Simulation summary

formula	symmetry	system	method	remark	result	lab value
PbSnSSe	R3m, rhombohedral	-	CAM-B3LYP	doubtful: it relaxed to a cell whose proportions differ from the given one's by over 8%	average volume per atom 29.6 A^3/atom	-
ordered Ba2Zn0.75Cd0.25	C2/m, monoclinic	-	DFT-PBEsol	-	mean density of states in a window of roughly ±0.4 eV centred on EF 1.002 states/eV per atom; Hill-averaged shear modulus GH 10.69 GPa; VRH Young's modulus 26.24 GPa; frequency of the highest optical mode at Γ in the computed cell 103.0 1/cm; mixing enthalpy with respect to I4/mmm Ba2Zn and I4/mmm Ba2Cd 3.045 meV atom⁻¹; Poisson's ratio (Voigt–Reuss–Hill average) 0.228	-
ZrSc3Mo6Cr2	R3m	-	DFT-HSE06	-	average volume per atom 17.1 A^3/atom	-
Ca6HfO8	Fm-3m, cubic	-	revPBE0+SOC	-	frequency of the highest optical mode at Γ in the computed cell 618.9 1/cm	-
Ca2ZrPbO6	R3, rhombohedral	-	DFT-PBEsol	-	electron effective mass 0.72 m0	-
ScTiCo4Al2	P4/mmm, tetragonal	-	DFT-r2SCAN	-	average volume per atom 12.6 A^3/atom	-
trigonal Se	P3121	+1% uniaxial strain along [0001]	r²SCAN+D3(BJ)	-	strain energy 0.523 meV atom⁻¹; uniaxial stress (+ tensile, − compressive) 0.617 GPa	-
Mg2Zn2S3Te	P3m1, trigonal	at 4 gigapascals	DFT-HSE06	-	calculated band gap Eg 1.16 eV	-
palladinite (palladium(II) oxide)	-	uniaxial strain ∥ [001]: +3%, transverse dimensions constant	optB86b-vdW	-	strain energy 10.69 meV atom⁻¹; uniaxial stress (+ tensile, − compressive) 9.284 GPa	-
Ni2AuCu3	P4/mmm, tetragonal	-	DFT-r2SCAN	doubtful: the average over energy may be far from the value at the Fermi level itself, and can even change the other way	mean density of states in a window of roughly ±0.2 eV centred on EF 0.650 states/eV per atom	-
Ta2CN	Cmc2_1, orthorhombic	-	BLYP	-	average volume per atom 11.7 A^3/atom	-
1T-hafnium diselenide	-	at 1.5 gigapascals	HSE06+D3(BJ)	-	calculated minimum direct band gap 1.889 eV	HfSe2 (1T, P-3m1) at ambient pressure: smallest direct gap = 2.02 eV (reflectivity)
RuAgGaAl	F-43m, cubic	-	OFR2	-	average volume per atom 14.4 A^3/atom	-
In2SbP	P-4m2	-	DFT-r2SCAN	-	average lattice thermal conductivity at 300 K 15.21 W/mK; lattice thermal conductivity perpendicular to the c axis at 300 K 16.10 W/mK; c-axis phonon thermal conductivity κph at T = 300 K 13.42 W/mK; isotopically pure lattice thermal conductivity κ_pure at 300 K, averaged over x, y and z 15.28 W/mK	-
LiLa2TaS4O2	P1, triclinic	-	vdW-DF2	-	electron effective mass 1.13 m0	-
ordered Ga0.8Al0.2As	I-4, tetragonal	-	mBJ	-	electron effective mass 0.10 m0	-
MnFe2Ni	R-3m, rhombohedral	-	HSE03	-	calculated band gap Eg 0.00 eV	-
ordered MnAl0.5In0.5	P4/mmm, tetragonal	-	r²SCAN+rVV10	-	mean density of states in a window of roughly ±0.4 eV centred on EF 0.578 states/eV per atom; electron spin polarization in an energy window around EF -43.26 %; largest single-site spin moment (m_max) 3.591 Bohr magnetons; mixing enthalpy with respect to P4/mmm MnAl and P4/mmm MnIn 69.46 meV atom⁻¹	-
LaScIn	P4/nmm, tetragonal	-	DFT-r2SCAN	-	out-of-plane (c-axis) ρλ product 12.15 10⁻¹⁶ Ω m²	-
TaMoPt2Al4	Pmmm	-	DFT-HSE06	-	mean density of states in a window of roughly ±0.2 eV centred on EF 0.326 states/eV per atom	-
Li7TaO6	R3, rhombohedral	uniaxial strain ∥ [0001]: -1.2%	DFT-r2SCAN	-	average transverse strain 0.349 %	-
Ni5CuAl4	P4/mmm	-	DFT-PBEsol	-	calculated band gap Eg 0.00 eV	-
Sn4PbTe5	I4	-	DFT-PBEsol	-	E_f -0.31 eV atom⁻¹	-
NiZrF6	Fm-3m, cubic	(001)-plane biaxial strain: -0.75%	PBEsol+DMFT	-	calculated band gap Eg 6.16 eV	-
Cs2Pb2Cl5Br	Amm2	-	B3LYP	-	calculated band gap Eg 3.43 eV	-
Sr2Ag3	Immm	-	DFT-PBEsol	-	lowest ω_opt(Γ) (< 0 if imaginary) 51.82 1/cm; electron-phonon coupling parameter 0.249; electron MFP at 300 K 11.89 nm	-
BTe	R-3m, rhombohedral	-	PET-OMat-S+D3(BJ) (machine-learned potential)	-	average lattice thermal conductivity at 300 K 39.60 W/mK; lattice thermal conductivity perpendicular to the c axis at 300 K 57.95 W/mK; c-axis phonon thermal conductivity κph at T = 300 K 2.896 W/mK; isotopically pure lattice thermal conductivity κ_pure at 300 K, averaged over x, y and z 55.48 W/mK	-
VMnAl2	F-43m, cubic	-	DFT-r2SCAN	doubtful	electron effective mass 0.54 m0	-
Ti2Pd2GeSi	R3m, rhombohedral	-	DFT-r2SCAN	-	electron effective mass 1.17 m0	-
Rh5Cd	P4/mmm, tetragonal	uniaxial strain ∥ [110]: +2.4%	r²SCAN+rVV10	-	mean density of states in a window of roughly ±0.2 eV centred on EF 1.278 states/eV per atom; strain energy 6.641 meV atom⁻¹; uniaxial stress (+ tensile, − compressive) 5.988 GPa	-
TiCrIr6	P4/mmm, tetragonal	-	DFT-HSE06	-	net spin moment 0.19 μB/atom	-
MgZrIrIn	F-43m, cubic	-	DFT-HSE06	-	lowest ω_opt(Γ) (< 0 if imaginary) 131.5 1/cm	-